Calculated properties

Task: estimate the r²SCAN result for ZnNH (space group Pca21).
Answer: electron density-of-states effective mass 0.24 m_e, electron effective mass in the lightest direction 0.16 m_e, largest principal value of the conduction-band effective mass tensor 0.57 m_e, CB to CB+1 separation ΔE at the CBM k-point 2.55 eV, DOS effective mass m_d* for holes 1.58 m_e and smallest principal effective mass of holes 0.25 m_e

Q: What does r²SCAN give for SSiTh (space group #44)?
A: The ΔH_f is -1.51 eV per atom.

Q: What does r²SCAN give for L12 TiAl3 (space group Pm-3m)?
A: The ΔH_f is -0.41 eV per atom.
In the lab, TiAl3 (DO22, I4/mmm) shows a formation enthalpy of -146.4 kJ/mol (298 K).

Q: What does r²SCAN give for Au₃La (space group #225)?
A: The magnetization M is 0.00 μ_B/atom.

Task: estimate the r²SCAN+rVV10 result for HgW2S4 (space group P-6m2).
Answer: hole effective mass in the heaviest direction 0.95 m_e, energy separation to the next band at the valence band maximum 0.28 eV, smallest vertical gap to the next band up among states near the conduction band edge 0.13 eV and minimum vertical separation between the two highest valence bands near the VBM 0.16 eV

Q: What does r²SCAN give for La2Rh3Zn (space group R-3m)?
A: The computed bandgap is 0.00 eV.

Q: What does HSE06 give for Hf₁₀Li₁₁N₉O₁₂ (space group #71)?
A: The ΔH_f is -2.31 eV per atom.

Q: What does r²SCAN give for hexagonal GaInO₃ (space group #194)?
A: The zero-frequency permittivity ε(0) used in polaron modelling is 11.8.

Task: estimate the HSE06 result for RbBaBi (space group Pnma).
Answer: atomic volume 48.3 Å³ per atom

Q: What does r²SCAN, for the best-conducting or the mean polarisation give for NiP₂Zr₂ (space group #194) (remark: above a zero of ε1 at 0.31 eV that is too damped to count)?
A: The lowest plasmon energy ħω_p (highest-conductivity or averaged polarization) is 19.42 eV.

Task: estimate the r²SCAN+rVV10 result for Cl₄NaNbO (space group #5).
Answer: ΔH_f -2.01 eV per atom

Task: estimate the PBEsol with the coupling to phonons result for Cu₂NaS₂ (space group #164).
Answer: linear specific heat coefficient 9.34 mJ/(mol K²)

Q: What does PBEsol against the same mixture give for K3Na3(NO2)Br5 (space group P1) (compare: mixture)?
A: The E(compound) − E(competing-phase mixture) in PBEsol is 32 meV per atom.

Task: estimate the HSE06 result for Ni₃Rb₂S₄ (space group #69).
Answer: computed minimum direct band gap 2.60 eV

Q: What does HSE06 give for AcKSe₄Si (space group #4)?
A: The computed bandgap is 3.08 eV.

Q: What does r²SCAN give for ordered Cs₀.₂Na₀.₄Li₀.₄Cl (space group #38)?
A: The magnetization M is 0.00 μ_B/atom.

Task: estimate the r²SCAN+U result for Co₃MnO₄ (space group #65).
Answer: D_calc 6.16 g/cm3 and energy relative to the most stable decomposition products 12 meV per atom

Task: estimate the r²SCAN+rVV10 result for CsF₆HfNa (space group #216).
Answer: atomic volume 18.2 Å³ per atom

Q: What does a learned potential, which relaxed it where DFT didn't give for Co₂GeMg₅ (space group #140)?
A: The volume of the structure optimised with an ML potential alone is 18.02 Å³ per atom, the ΔE_f (MLIP-only relaxation) is 0.017 eV per atom and the ML-predicted energy above hull at the ML-relaxed geometry is 145 meV per atom.

Task: estimate the r²SCAN result for Ge₂Ti₂W (space group #71).
Answer: D_calc 8.72 g/cm3, energy relative to the most stable decomposition products 242 meV per atom, cohesive energy E_c 5.30 eV per atom and DOS(E_F) 0.33 per eV per atom

Q: What does GGA-PBEsol give for V7Pt (space group Pm-3)?
A: The resistivity ρ at 300 K is 57.2 μΩ cm.

Task: estimate the an optimally tuned hybrid (PBE-based, with a spin-orbit correction) result for AsO₆Sb₃ (space group #2).
Answer: computed band gap indirectness (E_dir − E_g) from the optimally tuned hybrid 0.00 eV

Task: estimate the r²SCAN result for Ba2HfTiO6 (space group Fm-3m).
Answer: ε_s 86.6
In the lab, BaHf0.5Ti0.5O3 (alloy, amorphous) shows a static permittivity of 18 (film, at 100 kHz, as deposited at 400 C, approximate, capacitance-voltage).

Task: estimate the r²SCAN result for UTc2Sn (space group Fm-3m).
Answer: magnetization M 0.00 μ_B/atom

Task: estimate the GGA-PBEsol result for CaRh6Sb4 (space group P-6m2).
Answer: twice the first moment of the Eliashberg function α²F(ω) 83 meV² and logarithmic average phonon frequency ω_log 14.3 meV

Q: What does PBEsol, at 300 K with vibrations give for tetragonal perovskite NbO₃Sr (space group #140)?
A: The atomic volume at 300 K with phonon contributions (PBEsol) is 13.05 Å³ per atom.
Experimentally, NbO3Sr (Pnma) has a volume of 13.07 Å³/atom (diffraction).

Task: estimate the self-consistent phonons (a learned potential corrected by r²SCAN+rVV10, on DFT's structure as the potential relaxed it when warm) result for AsCs₂K (space group #194).
Answer: degree of anharmonicity at 600 K (SCPH, machine-learned potential corrected to r2SCAN+rVV10) 0.45 and SCPH anharmonicity σ at T = 600 K excluding zero-point fluctuations (interatomic potential corrected to the r2SCAN level) 0.44

Q: What does r²SCAN give for MoO₃-II (space group #11)?
A: The magnetization M is 0.00 μ_B/atom.

Q: What does PBEsol, quasi-harmonic to first order give for AgBrCsTe (space group #129)?
A: The mean linear thermal expansivity at 300 K calculated with the PBEsol functional is 27.4 ×10⁻⁶ K⁻¹, the mode-averaged Grüneisen parameter at 300 K calculated with the PBEsol functional is 1.39 and the PBEsol thermal pressure coefficient at 300 K is 1.63 MPa/K.

Q: What does PBEsol with the coupling to phonons give for CoLaSi₂ (space group #63)?
A: The linear specific heat coefficient is 7.79 mJ/(mol K²).

Q: What does r²SCAN give for Cu₂Ge₂Yb (space group #139)?
A: The phonon-limited resistivity at 300 K along the most conductive direction (r2SCAN) is 7.85 μΩ cm, the maximum-to-minimum directional resistivity ratio from the r²SCAN functional is 1.47, the electrical resistivity due to phonon scattering at 77 K, calculated with Ziman's formula and the r2SCAN functional is 1.78 μΩ cm, the temperature coefficient of the phonon-limited resistivity at 300 K in r2SCAN is 0.36 % per K, the τ_Drude (300 K, r2SCAN) is 20.3 fs and the plasma energy ħω_p (r2SCAN) is 4.91 eV.

Task: estimate the GGA-PBEsol result for BIr₃Ru (space group #156).
Answer: D_calc 18.38 g/cm3 and DOS(E_F) 0.67 per eV per atom